Relaxed structures from a DFT study of interstitial Mo in ZrO2 (P21/c)

They can include metastable forms and reference structures, such as a clean host or a free molecule. Learned potentials proposed many of the starting structures, and made any amorphous part.

A periodic cell (MoO48Zr24, charge -2), relaxed in r2SCAN with forces of up to 0.17 eV/Å left:
73
Lattice="6.0144 -5.2253 -5.2696 6.0144 5.2253 -5.2696 3.4302 0 10.5104" pbc="T T T"
O 8.497 0.871 -7.063
Zr 10.231 -0.217 -6.749
Zr 7.352 2.421 -6.359
Zr 7.374 -2.908 -6.259
O 9.057 -1.721 -6.042
O 10.937 1.265 -5.359
O 6.247 -1.246 -5.225
O 11.442 -1.249 -5.153
O 6.121 3.87 -5.134
O 8.15 1.797 -4.492
O 7.944 -3.264 -4.207
Zr 9.845 -2.395 -4.133
Zr 7.013 0.235 -3.843
Zr 6.735 -5.062 -3.696
Zr 12.072 0.225 -3.737
O 8.759 -0.745 -3.504
O 5.45 1.34 -2.838
O 5.219 -3.85 -2.683
O 6.004 -1.418 -2.668
O 10.533 1.379 -2.744
O 11.01 -1.324 -2.519
O 5.732 3.849 -2.474
O 2.694 0.915 -1.878
O 7.628 -4.448 -1.791
Zr 4.483 -0.243 -1.768
O 7.673 0.846 -1.832
O 12.836 0.863 -1.822
Zr 9.415 -0.215 -1.549
Zr 14.573 -0.227 -1.535
Zr 6.519 -2.858 -1.141
Zr 6.513 2.392 -1.111
O 8.313 -1.815 -0.891
O 3.117 -1.688 -0.86
O 8.237 3.455 -0.833
O 4.871 1.311 -0.185
O 10.043 1.254 -0.129
O 5.63 -1.32 -0.022
O 10.568 -1.273 0.102
Mo 2.923 0.266 0.176
O 7.269 -3.51 0.81
O 12.356 1.748 0.801
O 7.206 1.755 0.8
Zr 3.921 -2.311 1.025
Zr 8.985 -2.402 1.098
Zr 8.95 2.818 1.085
Zr 5.95 0.197 1.48
Zr 11.193 0.209 1.517
O 7.774 -0.89 1.756
O 12.925 -0.87 1.804
O 7.81 4.347 1.808
O 2.463 -0.993 1.862
O 9.661 -3.925 2.544
O 9.624 1.351 2.483
O 4.507 1.411 2.626
O 10.12 -1.367 2.695
O 4.965 -1.332 2.732
O 10.157 3.881 2.727
O 6.812 0.863 3.415
Zr 3.373 -0.217 3.698
Zr 8.532 -0.237 3.667
Zr 5.62 -2.844 4.15
Zr 5.625 2.383 4.155
O 7.346 -1.756 4.389
O 7.33 3.478 4.416
O 9.225 1.256 5.084
O 9.038 -3.959 5.167
O 4.039 1.232 5.182
O 4.528 -1.279 5.362
O 6.38 1.695 6.044
Zr 8.146 -2.425 6.298
Zr 8.063 2.809 6.35
Zr 5.188 0.193 6.778
O 6.96 -0.894 6.985

A periodic cell (MoO48Zr24, charge -1, atomic moments summing to 0.9 μB), relaxed in r2SCAN with forces of up to 0.19 eV/Å left:
73
Lattice="6.0144 -5.2253 -5.2696 6.0144 5.2253 -5.2696 3.4302 0 10.5104" pbc="T T T"
O 8.497 0.873 -7.059
Zr 10.235 -0.21 -6.76
Zr 7.344 2.419 -6.355
Zr 7.335 -2.871 -6.302
O 9.066 -1.743 -6.059
O 10.936 1.267 -5.36
O 6.255 -1.249 -5.224
O 11.442 -1.241 -5.16
O 6.104 3.872 -5.134
O 8.141 1.799 -4.486
O 7.971 -3.27 -4.249
Zr 9.859 -2.344 -4.153
Zr 7.003 0.237 -3.832
Zr 6.743 -5.072 -3.697
Zr 12.083 0.232 -3.74
O 8.761 -0.734 -3.51
O 5.44 1.34 -2.829
O 5.224 -3.852 -2.69
O 6.002 -1.416 -2.662
O 10.537 1.374 -2.739
O 11.005 -1.344 -2.528
O 5.735 3.845 -2.478
O 7.624 -4.451 -1.785
Zr 4.49 -0.243 -1.752
O 7.669 0.845 -1.825
O 2.701 0.939 -1.839
O 12.837 0.866 -1.822
Zr 9.415 -0.209 -1.544
Zr 14.562 -0.234 -1.532
Zr 6.525 -2.859 -1.144
Zr 6.508 2.392 -1.111
O 8.312 -1.812 -0.894
O 3.106 -1.67 -0.844
O 8.24 3.446 -0.826
O 4.898 1.285 -0.153
O 10.048 1.259 -0.127
O 5.617 -1.324 -0.006
O 10.569 -1.273 0.1
Mo 2.899 0.241 0.191
O 7.275 -3.505 0.809
O 12.362 1.75 0.798
O 7.213 1.753 0.812
Zr 3.915 -2.338 1.034
Zr 8.991 -2.404 1.088
Zr 8.958 2.814 1.098
Zr 6.005 0.186 1.481
Zr 11.2 0.215 1.512
O 7.793 -0.881 1.757
O 12.924 -0.865 1.8
O 7.814 4.35 1.808
O 2.493 -0.975 1.874
O 9.675 -3.919 2.536
O 4.447 1.349 2.526
O 9.624 1.348 2.49
O 10.114 -1.371 2.706
O 4.957 -1.322 2.72
O 10.155 3.883 2.737
O 6.795 0.86 3.407
Zr 3.368 -0.23 3.742
Zr 8.535 -0.228 3.68
Zr 5.625 -2.84 4.15
Zr 5.609 2.371 4.13
O 7.347 -1.746 4.393
O 7.308 3.468 4.412
O 9.218 1.255 5.092
O 9.061 -3.944 5.152
O 4.039 1.234 5.159
O 4.532 -1.276 5.374
O 6.359 1.698 6.042
Zr 8.143 -2.424 6.305
Zr 8.049 2.806 6.35
Zr 5.197 0.188 6.785
O 6.962 -0.888 7.002

A periodic cell (MoO48Zr24, charge -1, atomic moments summing to 0.9 μB), relaxed in r2SCAN with forces of up to 0.25 eV/Å left:
73
Lattice="6.0144 -5.2253 -5.2696 6.0144 5.2253 -5.2696 3.4302 0 10.5104" pbc="T T T"
O 8.641 0.955 -7.213
Zr 10.378 -0.226 -6.944
Zr 7.392 -2.843 -6.362
Zr 7.393 2.366 -6.396
O 9.006 -1.506 -5.927
O 10.938 1.298 -5.475
O 11.589 -1.36 -5.306
O 6.222 -1.333 -5.165
O 6.296 3.96 -5.212
O 8.213 -3.588 -4.567
Mo 9.395 0.143 -4.48
O 8.031 1.882 -4.375
Zr 9.97 -2.468 -4.18
Zr 12.083 0.115 -3.781
Zr 6.89 0.122 -3.703
O 8.42 -1.277 -3.273
O 10.443 1.327 -2.861
O 5.428 -3.913 -2.838
O 5.327 1.334 -2.746
O 5.924 3.836 -2.63
O 11.121 -1.457 -2.495
O 5.774 -1.392 -2.505
O 7.724 -4.364 -1.855
O 12.841 0.839 -1.882
O 2.595 0.943 -1.88
O 7.692 0.773 -1.818
Zr 9.438 -0.321 -1.633
Zr 4.281 -0.223 -1.542
Zr 6.55 2.356 -1.174
Zr 6.548 -2.857 -1.122
O 8.312 3.413 -0.889
O 8.229 -1.768 -0.751
O 3.072 -1.702 -0.81
O 10.116 1.211 -0.165
O 4.966 1.243 -0.136
O 5.457 -1.254 0.089
O 10.587 -1.34 0.09
O 12.452 1.647 0.718
O 7.263 -3.547 0.781
O 7.302 1.689 0.768
Zr 8.992 -2.44 1.085
Zr 3.87 -2.305 1.08
Zr 9.026 2.779 1.054
Zr 0.977 0.208 1.462
Zr 6.135 0.195 1.505
Zr 11.23 0.169 1.468
O 12.938 -0.994 1.788
O 7.822 -0.939 1.824
O 2.708 -0.825 1.808
O 7.844 4.27 1.782
O 9.672 -3.923 2.486
O 4.57 1.268 2.534
O 9.676 1.293 2.467
O 5.019 -1.377 2.731
O 10.167 -1.369 2.725
O 10.169 3.841 2.712
O 6.902 0.856 3.403
Zr 8.585 -0.263 3.715
Zr 3.434 -0.243 3.724
Zr 8.575 4.968 3.68
Zr 5.658 -2.885 4.117
Zr 5.681 2.327 4.157
O 7.347 -1.756 4.424
O 7.404 3.461 4.424
O 9.253 -3.97 5.074
O 4.083 1.223 5.145
O 9.243 1.235 5.087
O 4.586 -1.309 5.355
O 6.462 1.651 6.028
Zr 8.107 -2.428 6.328
Zr 8.188 2.789 6.3
Zr 5.228 0.195 6.762
O 6.919 -0.935 7.069

A periodic cell (MoO48Zr24, charge -2), relaxed in r2SCAN with forces of up to 0.21 eV/Å left:
73
Lattice="6.0144 -5.2253 -5.2696 6.0144 5.2253 -5.2696 3.4302 0 10.5104" pbc="T T T"
O 8.529 0.905 -7.145
Zr 10.222 -0.229 -6.832
Zr 7.315 -2.795 -6.374
Zr 7.368 2.416 -6.411
O 9.044 -1.718 -6.106
O 10.895 1.234 -5.42
O 11.37 -1.258 -5.184
O 6.227 -1.234 -5.174
O 6.263 3.981 -5.207
O 8.121 1.764 -4.579
O 7.996 -3.404 -4.409
Zr 9.807 2.833 -4.215
Zr 9.794 -2.374 -4.132
Zr 12.059 0.197 -3.783
Zr 6.921 0.295 -3.664
O 8.685 -0.762 -3.543
O 5.313 -3.879 -2.786
O 5.193 1.433 -2.828
O 10.579 1.373 -2.826
O 11.036 -1.367 -2.578
O 5.766 3.923 -2.593
O 5.919 -1.371 -2.489
O 7.932 1.284 -2.067
O 7.62 -4.456 -1.854
O 12.859 0.907 -1.879
O 2.477 0.926 -1.823
Zr 9.445 -0.15 -1.615
Zr 14.552 -0.22 -1.58
Zr 4.297 -0.108 -1.53
Zr 6.479 -2.95 -1.146
Zr 6.353 2.404 -1.112
O 8.38 -1.984 -0.953
Mo 6.993 -0.184 -0.926
O 3.091 -1.706 -0.845
O 8.142 3.554 -0.757
O 10.136 1.318 -0.154
O 4.648 1.347 0.017
O 5.443 -1.327 0.123
O 10.565 -1.263 0.104
O 7.363 1.469 0.606
O 7.256 -3.548 0.757
O 12.437 1.736 0.766
Zr 8.962 2.823 1.032
Zr 8.95 -2.379 1.052
Zr 0.883 0.216 1.493
Zr 11.199 0.24 1.468
Zr 5.972 0.214 1.572
O 2.62 -0.872 1.785
O 12.888 -0.875 1.774
O 7.743 4.264 1.818
O 7.691 -0.988 1.912
O 9.609 -3.859 2.476
O 9.619 1.348 2.46
O 4.407 1.356 2.591
O 10.101 -1.308 2.712
O 10.111 3.901 2.694
O 4.914 -1.335 2.765
O 6.839 0.976 3.376
Zr 8.541 -0.191 3.712
Zr 3.351 -0.243 3.752
Zr 5.657 -2.822 4.125
Zr 5.574 2.408 4.155
O 7.313 3.543 4.421
O 7.319 -1.663 4.478
O 9.168 -3.946 5.097
O 9.191 1.325 5.093
O 4.053 1.22 5.171
O 4.526 -1.285 5.377
O 6.368 1.738 6.03
Zr 8.112 -2.354 6.346
Zr 8.096 2.871 6.296
Zr 5.197 0.236 6.787
O 6.943 -0.86 7.077

A periodic cell (MoO48Zr24, charge -2), relaxed in r2SCAN with forces of up to 0.30 eV/Å left:
73
Lattice="6.0144 -5.2253 -5.2696 6.0144 5.2253 -5.2696 3.4302 0 10.5104" pbc="T T T"
O 8.461 0.758 -7.045
Zr 10.275 -0.184 -6.781
Zr 7.376 2.381 -6.373
Zr 7.358 -2.818 -6.286
O 9.108 -1.747 -6.102
O 10.971 1.273 -5.375
O 6.233 -1.207 -5.216
O 11.48 -1.199 -5.169
O 6.206 3.931 -5.176
O 8.088 1.797 -4.479
O 7.816 -3.118 -4.216
Zr 9.855 -2.241 -4.151
Zr 6.94 0.259 -3.781
Zr 6.785 -5.036 -3.7
Zr 12.091 0.269 -3.745
O 8.734 -0.667 -3.491
O 5.368 1.338 -2.779
O 5.227 -3.841 -2.7
O 10.548 1.38 -2.745
O 5.932 -1.372 -2.627
O 11.016 -1.336 -2.496
O 5.76 3.85 -2.499
O 7.616 -4.465 -1.769
O 7.668 0.868 -1.807
O 12.852 0.879 -1.805
Zr 4.363 -0.282 -1.561
Zr 9.416 -0.178 -1.544
Zr 14.561 -0.233 -1.535
O 2.527 0.75 -1.517
Zr 6.543 -2.84 -1.171
Zr 6.51 2.409 -1.106
O 3.193 -1.968 -1.021
O 8.345 -1.812 -0.909
O 8.253 3.45 -0.784
O 4.95 1.371 -0.177
O 10.066 1.269 -0.119
O 5.691 -1.355 -0.014
O 10.579 -1.261 0.116
Mo 3.243 0.504 0.717
O 7.303 -3.505 0.806
O 7.238 1.744 0.823
O 12.376 1.772 0.836
Zr 3.892 -2.291 0.972
Zr 9.011 -2.407 1.091
Zr 8.953 2.82 1.103
Zr 5.995 0.169 1.478
Zr 11.223 0.21 1.519
O 7.809 -0.902 1.782
O 12.972 -0.833 1.76
O 7.806 4.356 1.827
O 2.438 -1.052 1.916
O 9.694 -3.905 2.534
O 4.368 1.322 2.469
O 9.628 1.339 2.499
O 10.129 -1.372 2.726
O 10.14 3.873 2.732
O 4.988 -1.348 2.763
O 6.763 0.865 3.439
Zr 3.374 -0.248 3.697
Zr 8.53 -0.22 3.683
Zr 5.623 -2.829 4.154
Zr 5.611 2.38 4.162
O 7.355 -1.741 4.42
O 7.329 3.459 4.431
O 9.137 -3.957 5.13
O 9.167 1.276 5.112
O 4.059 1.243 5.162
O 4.557 -1.271 5.393
O 6.336 1.761 6.146
Zr 8.135 -2.381 6.335
Zr 8.099 2.813 6.353
Zr 5.188 0.169 6.799
O 6.956 -0.826 7.024

A periodic cell (MoO48Zr24, charge +4), relaxed in r2SCAN with forces of up to 0.33 eV/Å left:
73
Lattice="6.0144 -5.2253 -5.2696 6.0144 5.2253 -5.2696 3.4302 0 10.5104" pbc="T T T"
O 8.529 0.963 -7.07
Zr 10.196 -0.179 -6.752
Zr 7.311 -2.75 -6.392
Zr 7.314 2.422 -6.346
O 9.033 -1.688 -6.014
O 10.95 1.324 -5.362
O 6.276 -1.258 -5.195
O 11.421 -1.218 -5.141
O 6.252 3.992 -5.109
O 8.103 -3.57 -4.473
O 8.154 1.714 -4.478
Zr 9.903 -2.231 -4.14
Zr 9.9 2.661 -4.109
Zr 6.988 0.218 -3.797
Zr 12.166 0.213 -3.724
Zr 6.658 -5.02 -3.615
O 8.677 -0.861 -3.419
O 5.434 1.359 -2.806
O 5.25 -3.867 -2.7
O 10.546 1.24 -2.722
O 5.949 -1.435 -2.614
O 10.991 -1.466 -2.49
O 5.788 3.898 -2.476
O 7.648 -4.363 -1.845
Zr 4.468 -0.223 -1.84
O 7.682 0.872 -1.823
O 12.881 0.871 -1.823
Zr 9.409 -0.219 -1.488
Zr 14.594 -0.203 -1.533
O 2.594 0.805 -1.524
Zr 6.546 -2.856 -1.103
Zr 6.558 2.42 -1.123
O 8.236 3.503 -0.85
O 8.207 -1.717 -0.777
O 3.008 -1.538 -0.671
O 4.843 1.356 -0.204
O 10.057 1.279 -0.11
O 10.56 -1.255 0.131
O 5.233 -1.104 0.113
Mo 3.308 0.209 0.317
O 7.267 -3.479 0.818
O 12.395 1.74 0.788
O 7.216 1.765 0.788
Zr 9.007 -2.392 1.104
Zr 8.995 2.816 1.102
Zr 6.177 0.208 1.542
Zr 11.206 0.251 1.532
O 2.56 -0.936 1.752
O 7.81 -0.884 1.831
O 12.938 -0.847 1.846
O 7.836 4.336 1.837
O 4.227 1.067 2.111
O 9.734 -3.881 2.518
O 9.603 1.364 2.521
O 4.912 -1.417 2.743
O 10.108 -1.313 2.733
O 10.167 3.9 2.743
O 6.687 0.871 3.45
Zr 3.412 -0.228 3.747
Zr 8.536 -0.192 3.742
Zr 5.643 -2.857 4.155
Zr 5.702 2.466 4.278
O 7.361 -1.734 4.412
O 7.394 3.5 4.495
O 4.074 1.276 5.081
O 9.209 1.296 5.128
O 9.211 -3.927 5.166
O 4.531 -1.259 5.374
O 6.363 1.762 6.202
Zr 8.106 -2.42 6.281
Zr 8.101 2.85 6.392
Zr 5.166 0.163 6.75
O 6.928 -0.878 7.003

A periodic cell (MoO96Zr48, charge -2), relaxed in r2SCAN:
145
Lattice="-4.2916 10.4506 -5.2504 -4.2916 -10.4506 -5.2504 -6.8758 0 10.5295" pbc="T T T"
Zr -7.875 0.172 -8.952
O -8.86 -1.385 -7.751
O -6.902 -4.351 -7.084
O -6.995 0.817 -7.017
Zr -10.377 -0.213 -6.765
Zr -8.086 -2.835 -6.38
Zr -8.104 2.4 -6.377
O -6.37 -1.751 -6.077
O -6.344 3.47 -6.109
O -4.527 -3.947 -5.385
O -9.668 1.261 -5.37
O -4.524 6.485 -5.369
O -4.701 -9.16 -5.332
O -4.531 1.266 -5.349
O -9.191 -1.267 -5.192
O -4.203 9.1 -5.134
O -7.361 -3.476 -4.437
O -7.338 1.778 -4.444
O -7.4 6.953 -4.438
Zr -5.618 -7.613 -4.16
Zr -10.734 -2.449 -4.209
Zr -5.606 -2.398 -4.178
Zr -5.594 2.838 -4.164
Zr -5.685 8.023 -4.146
Zr -8.469 0.213 -3.803
Zr -3.346 5.47 -3.752
Zr -8.531 -5.027 -3.736
Zr -3.368 -5 -3.741
Zr -3.387 0.219 -3.734
Zr -8.562 5.429 -3.724
O -6.8 -6.085 -3.459
O -11.906 -0.91 -3.516
O -6.745 -0.837 -3.494
O -6.802 4.36 -3.467
O -10.12 -3.92 -2.756
O -4.966 -3.882 -2.756
O -10.02 1.349 -2.802
O -4.949 6.544 -2.757
O -5.082 -9.049 -2.684
O -4.96 1.35 -2.74
O -9.472 -1.449 -2.649
O -4.45 -6.552 -2.529
O -4.47 -1.35 -2.533
O -9.629 3.875 -2.507
O -4.471 3.879 -2.523
O -12.769 0.904 -1.851
O -7.776 -4.409 -1.821
O -2.651 -4.361 -1.798
O -7.785 0.833 -1.817
O -2.649 0.861 -1.804
O -7.787 6.086 -1.815
Zr -10.973 -0.25 -1.738
Zr -6.046 4.998 -1.551
Zr -6.041 -5.453 -1.537
Zr -6.049 -0.228 -1.531
Zr -8.946 -2.87 -1.123
Zr -3.842 -2.835 -1.115
Zr -8.951 2.388 -1.093
Zr -3.815 2.394 -1.102
Zr -8.987 7.612 -1.107
O -7.169 -1.808 -0.87
O -7.234 8.668 -0.858
O -7.229 -6.985 -0.827
O -2.14 -1.755 -0.846
O -12.345 -1.696 -0.834
O -7.226 3.471 -0.838
O -2.103 3.505 -0.837
O -10.581 1.307 -0.152
O -10.529 -3.98 -0.108
O -5.405 -3.983 -0.116
O -5.412 1.261 -0.121
O -10.558 6.504 -0.095
O -5.373 6.482 -0.145
O -9.834 -1.325 0.002
O -10.036 -6.51 0.131
O -4.903 -6.509 0.106
O -4.909 -1.268 0.115
O -10.028 3.986 0.122
O -4.924 3.954 0.107
Mo -12.535 0.26 0.203
O -8.189 -8.732 0.806
O -13.335 -3.465 0.809
O -8.19 -3.533 0.81
O -8.238 1.748 0.809
O -3.115 1.782 0.837
O -8.204 6.947 0.799
Zr -11.552 -2.327 1.044
Zr -6.481 -7.619 1.091
Zr -6.506 -2.389 1.1
O -13.516 1.963 1.084
Zr -6.511 2.821 1.102
Zr -11.63 2.857 1.163
Zr -9.4 -5.02 1.548
Zr -9.514 0.205 1.499
Zr -4.263 0.225 1.515
Zr -9.405 5.457 1.542
O -7.662 -6.119 1.833
O -7.698 -0.893 1.802
O -2.529 -0.841 1.783
O -7.673 4.351 1.817
O -12.762 4.474 1.814
O -13.006 -0.99 1.886
O -10.945 -3.872 2.525
O -5.826 -3.884 2.52
O -5.844 1.346 2.513
O -10.963 6.609 2.543
O -10.933 1.436 2.646
O -10.5 -1.335 2.741
O -5.352 -1.348 2.737
O -5.34 3.868 2.74
O -10.481 -6.593 2.753
O -10.466 3.925 2.776
O -10.454 9.125 2.758
O -8.636 -4.353 3.467
O -3.543 0.84 3.461
O -8.642 0.874 3.453
O -8.63 6.124 3.453
Zr -12.035 -5.458 3.731
Zr -12.095 -0.198 3.702
Zr -6.946 -0.215 3.709
Zr -12.061 5.03 3.75
Zr -6.914 5.006 3.737
Zr -6.918 -5.465 3.757
Zr -9.837 -2.825 4.151
Zr -9.806 2.407 4.19
Zr -4.689 2.388 4.154
Zr -9.822 7.655 4.189
Zr -9.802 -8.132 4.29
O -8.095 -1.742 4.443
O -8.106 -6.947 4.495
O -8.058 3.475 4.459
O -6.246 1.259 5.166
O -10.938 -6.465 5.375
O -10.922 -1.255 5.358
O -5.762 -1.267 5.376
O -10.904 3.964 5.392
O -9.098 -3.438 6.094
O -9.061 1.741 6.113
Zr -7.344 -2.38 6.37
Zr -7.306 2.812 6.399
Zr -5.088 0.207 6.791
O -8.513 -0.858 7.08
O -8.504 4.353 7.061
O -6.65 1.304 7.819
Zr -7.771 -0.222 9.02

A periodic cell (MoO96Zr48, charge -1, atomic moments summing to 0.9 μB), relaxed in r2SCAN with forces of up to 0.19 eV/Å left:
145
Lattice="-4.2916 10.4506 -5.2504 -4.2916 -10.4506 -5.2504 -6.8758 0 10.5295" pbc="T T T"
Zr -7.862 0.16 -8.948
O -8.851 -1.387 -7.748
O -6.906 -4.351 -7.085
O -6.989 0.815 -7.015
Zr -10.373 -0.213 -6.761
Zr -8.095 -2.841 -6.376
Zr -8.102 2.397 -6.378
O -6.369 -1.762 -6.074
O -6.342 3.469 -6.113
O -4.522 -3.948 -5.384
O -9.667 1.261 -5.367
O -4.524 1.265 -5.375
O -4.523 6.479 -5.371
O -4.68 -9.153 -5.344
O -9.187 -1.269 -5.186
O -4.207 9.096 -5.13
O -7.362 -3.48 -4.433
O -7.332 1.775 -4.445
O -7.398 6.948 -4.441
Zr -5.621 -7.617 -4.158
Zr -10.731 -2.442 -4.2
Zr -5.609 -2.409 -4.167
Zr -5.593 2.84 -4.168
Zr -5.687 8.021 -4.142
Zr -8.465 0.213 -3.8
Zr -3.352 5.462 -3.756
Zr -8.529 -5.029 -3.732
Zr -3.37 -4.999 -3.744
Zr -3.379 0.215 -3.734
Zr -8.556 5.422 -3.727
O -6.798 -6.089 -3.458
O -11.909 -0.903 -3.5
O -6.74 -0.838 -3.496
O -6.797 4.355 -3.466
O -10.118 -3.92 -2.75
O -4.963 -3.888 -2.754
O -10.02 1.347 -2.795
O -4.952 1.348 -2.752
O -4.951 6.541 -2.756
O -5.074 -9.053 -2.689
O -9.475 -1.445 -2.637
O -4.445 -6.555 -2.535
O -4.465 -1.352 -2.532
O -9.629 3.871 -2.51
O -4.466 3.879 -2.528
O -7.774 -4.412 -1.814
O -2.644 -4.364 -1.804
O -7.778 0.833 -1.816
O -12.763 0.931 -1.818
O -2.639 0.866 -1.812
O -7.784 6.082 -1.815
Zr -10.966 -0.246 -1.727
Zr -6.038 -5.46 -1.537
Zr -6.042 -0.229 -1.531
Zr -6.042 4.998 -1.55
Zr -8.937 -2.872 -1.122
Zr -3.838 -2.838 -1.116
Zr -8.939 2.388 -1.098
Zr -3.811 2.395 -1.106
Zr -8.977 7.609 -1.107
O -7.167 -1.808 -0.868
O -7.229 -6.99 -0.824
O -2.139 -1.754 -0.846
O -12.35 -1.681 -0.823
O -7.22 3.469 -0.834
O -2.098 3.504 -0.839
O -7.231 8.671 -0.848
O -10.526 -3.982 -0.108
O -5.404 -3.986 -0.116
O -10.536 1.28 -0.131
O -5.404 1.261 -0.124
O -10.553 6.506 -0.098
O -5.376 6.483 -0.139
O -9.846 -1.331 0.018
O -10.05 -6.513 0.129
O -4.901 -6.512 0.104
O -4.905 -1.271 0.115
O -10.028 3.992 0.112
O -4.916 3.955 0.105
Mo -12.57 0.238 0.207
O -8.198 -8.73 0.819
O -13.336 -3.465 0.809
O -8.189 -3.528 0.816
O -8.22 1.743 0.818
O -3.106 1.775 0.832
O -8.201 6.951 0.803
O -13.492 1.955 1.033
Zr -6.478 -7.623 1.091
Zr -11.554 -2.356 1.051
Zr -6.489 -2.403 1.095
Zr -6.493 2.823 1.103
Zr -11.616 2.892 1.133
Zr -9.395 -5.021 1.542
Zr -9.448 0.192 1.494
Zr -4.258 0.222 1.515
Zr -9.392 5.465 1.539
O -7.661 -6.115 1.825
O -7.673 -0.887 1.798
O -2.527 -0.845 1.788
O -7.669 4.351 1.815
O -12.757 4.471 1.802
O -12.963 -0.973 1.901
O -10.942 -3.874 2.527
O -5.822 -3.891 2.519
O -5.84 1.342 2.514
O -10.994 1.359 2.536
O -10.959 6.603 2.541
O -5.348 -1.353 2.742
O -10.501 -1.327 2.726
O -5.34 3.866 2.742
O -10.488 -6.597 2.757
O -10.469 3.894 2.759
O -10.453 9.126 2.764
O -8.652 0.867 3.434
O -8.638 -4.361 3.468
O -3.54 0.84 3.464
O -8.631 6.126 3.454
Zr -6.912 -5.457 3.744
Zr -12.048 -5.448 3.731
Zr -6.926 -0.219 3.716
Zr -12.06 5.026 3.747
Zr -6.917 5.002 3.736
Zr -12.096 -0.218 3.751
Zr -9.829 -2.825 4.15
Zr -9.846 -8.093 4.246
Zr -9.817 2.387 4.159
Zr -4.686 2.386 4.155
Zr -9.829 7.652 4.19
O -8.091 -1.739 4.438
O -8.079 3.467 4.448
O -8.094 -6.972 4.47
O -6.249 1.256 5.162
O -10.93 -6.47 5.368
O -10.921 -1.262 5.364
O -5.758 -1.265 5.379
O -10.899 3.957 5.38
O -9.094 -3.438 6.089
O -9.066 1.735 6.088
Zr -7.341 -2.384 6.369
Zr -7.323 2.812 6.383
Zr -5.085 0.204 6.79
O -8.506 -0.857 7.079
O -8.505 4.355 7.057
O -6.639 1.313 7.813
Zr -7.774 -0.227 9.023

A periodic cell (MoO96Zr48, charge -2), relaxed in r2SCAN:
145
Lattice="-4.2916 10.4506 -5.2504 -4.2916 -10.4506 -5.2504 -6.8758 0 10.5295" pbc="T T T"
Zr -7.683 0.224 -8.967
O -8.771 -1.346 -7.738
O -6.952 -4.372 -7.017
O -6.945 0.845 -7.049
Zr -10.336 -0.218 -6.728
Zr -8.133 -2.826 -6.318
Zr -8.115 2.376 -6.338
O -6.376 -1.784 -6.071
O -6.369 3.489 -6.075
O -4.541 -9.185 -5.359
O -4.539 -3.944 -5.347
O -9.702 1.275 -5.345
O -4.531 1.259 -5.336
O -4.523 6.498 -5.347
O -9.211 -1.283 -5.111
O -7.33 1.742 -4.516
O -7.387 -3.475 -4.382
O -7.352 6.963 -4.404
Zr -5.606 -7.627 -4.138
Zr -10.771 -2.389 -4.113
Zr -5.635 -2.392 -4.119
Zr -5.651 2.816 -4.13
Zr -5.631 8.055 -4.129
Zr -8.542 -5.043 -3.724
Zr -3.401 -4.99 -3.706
Zr -3.372 0.2 -3.719
Zr -8.561 5.443 -3.704
Zr -3.407 5.439 -3.695
Zr -8.523 0.267 -3.606
O -6.791 -6.1 -3.46
O -6.734 -0.81 -3.508
O -11.933 -0.871 -3.403
O -6.833 4.339 -3.412
O -10.251 1.425 -2.772
O -4.869 1.366 -2.755
O -4.972 -9.114 -2.72
O -10.137 -3.933 -2.727
O -4.991 -3.896 -2.707
O -4.973 6.575 -2.718
O -4.475 -6.574 -2.508
O -4.402 -1.389 -2.532
O -9.685 3.941 -2.522
O -4.503 3.889 -2.475
O -9.54 -1.412 -2.436
O -7.513 1.265 -2.014
O -7.821 -4.489 -1.793
O -2.652 -4.339 -1.774
O -12.953 0.922 -1.78
O -2.613 0.855 -1.784
O -7.798 6.124 -1.803
Zr -5.987 -0.172 -1.563
Zr -6.038 -5.466 -1.514
Zr -11.155 -0.128 -1.483
Zr -6.09 4.989 -1.491
Zr -8.968 -2.977 -1.081
Zr -3.844 -2.823 -1.069
Zr -9.095 2.404 -1.059
Zr -3.793 2.389 -1.093
Zr -8.977 7.63 -1.083
O -7.078 -1.995 -0.902
Mo -8.459 -0.204 -0.885
O -7.242 -6.991 -0.833
O -2.079 -1.75 -0.798
O -12.375 -1.736 -0.77
O -2.07 3.476 -0.811
O -7.244 8.708 -0.779
O -7.313 3.579 -0.706
O -10.584 -4.012 -0.071
O -5.379 -4 -0.077
O -5.324 1.298 -0.091
O -10.554 6.517 -0.089
O -5.408 6.474 -0.091
O -10.069 -6.518 0.136
O -4.903 -6.505 0.114
O -10.802 1.349 0.058
O -4.917 3.934 0.136
O -10.013 -1.329 0.169
O -4.875 -1.273 0.157
O -10.107 3.994 0.159
O -8.097 1.478 0.655
O -8.245 -8.703 0.826
O -8.227 -3.527 0.835
O -3.033 1.736 0.843
O -8.203 6.94 0.836
O -13.377 -3.485 0.874
O -13.456 1.816 0.906
Zr -6.501 -7.591 1.102
Zr -11.65 -2.385 1.121
Zr -6.5 -2.387 1.104
Zr -6.499 2.802 1.081
Zr -11.666 2.855 1.179
Zr -4.239 0.218 1.539
Zr -9.437 -5.016 1.564
Zr -9.485 0.213 1.611
Zr -9.41 5.445 1.558
O -7.724 -6.101 1.841
O -12.823 -0.852 1.837
O -2.506 -0.873 1.839
O -7.749 -0.977 1.934
O -7.751 4.234 1.886
O -12.842 4.417 1.861
O -5.843 -3.853 2.531
O -5.831 1.321 2.523
O -10.968 6.577 2.549
O -11.001 -3.874 2.554
O -11.03 1.371 2.63
O -5.368 3.848 2.74
O -10.512 -6.564 2.775
O -10.532 -1.341 2.799
O -5.344 -1.33 2.766
O -10.508 3.898 2.799
O -10.473 9.106 2.783
O -8.618 0.957 3.43
O -8.665 -4.323 3.471
O -3.504 0.854 3.473
O -8.637 6.101 3.467
Zr -6.926 -0.225 3.745
Zr -12.08 -5.432 3.773
Zr -6.942 -5.424 3.751
Zr -12.099 -0.221 3.793
Zr -12.086 5.026 3.778
Zr -6.933 4.96 3.751
Zr -9.835 -8.042 4.194
Zr -9.847 -2.816 4.197
Zr -9.861 2.4 4.206
Zr -4.692 2.374 4.161
Zr -9.802 7.629 4.194
O -8.139 -6.915 4.487
O -8.133 -1.7 4.514
O -8.134 3.505 4.51
O -6.271 1.266 5.165
O -10.937 -6.466 5.4
O -10.932 -1.267 5.4
O -5.768 -1.264 5.399
O -10.942 3.956 5.43
O -10.919 9.18 5.41
O -9.088 -3.467 6.115
O -9.07 1.724 6.1
Zr -7.341 -2.386 6.393
Zr -7.352 2.824 6.393
Zr -5.094 0.229 6.818
O -8.502 -0.868 7.109
O -8.548 4.349 7.11
O -6.691 1.343 7.794
Zr -7.769 -0.228 9.025
